Simulation summary

According to revTPSS, hcp cobalt has an average volume per atom of 10.4 Å³/atom. In experiments on Co (P63/mmc), the volume is 11.08 Å³/atom (diffraction).
At the vdW-DF2 level, stannite-type CZTSe shows an average volume per atom of 26.4 Å³/atom. Experiment gives it a volume of 22.93 Å³/atom (diffraction).
According to MS2, millerite (NiS) in R3m has an average volume per atom of 14.2 Å³/atom. As measured, it has a volume of 13.96 Å³/atom (diffraction).
According to r²SCANh, SrO2 (strontium peroxide) in I4/mmm, no. 139 has an average volume per atom of 13.8 Å³/atom. When SrO2 (I4/mmm) is measured, the volume is 13.76 Å³/atom (diffraction).
According to revPBE+D3, NdTe2 in P4/nmm has an average volume per atom of 29.4 Å³/atom. In the lab, NdTe2 (P4/nmm) shows a volume of 29.30 Å³/atom (diffraction).
According to PET-OMATPES (a learned potential that was trained on r²SCAN), at its own relaxed structure and not DFT's, rock-salt hafnium nitride has an average volume per atom of 11.5 Å³/atom. As measured, it has a volume of 11.53 Å³/atom (diffraction).
At the HSE06+D3 level, Li2MoO3(TeO3) in P2_1/c, no. 14 shows an average volume per atom of 11.6 Å³/atom. In the lab, it shows a volume of 12.17 Å³/atom (293 K, diffraction).
At the DFT (LDA) level, UO (uranium monoxide) in Fm-3m, no. 225 shows an average volume per atom of 13.5 Å³/atom. In experiments on UO (Fm-3m), the volume is 14.89 Å³/atom (diffraction).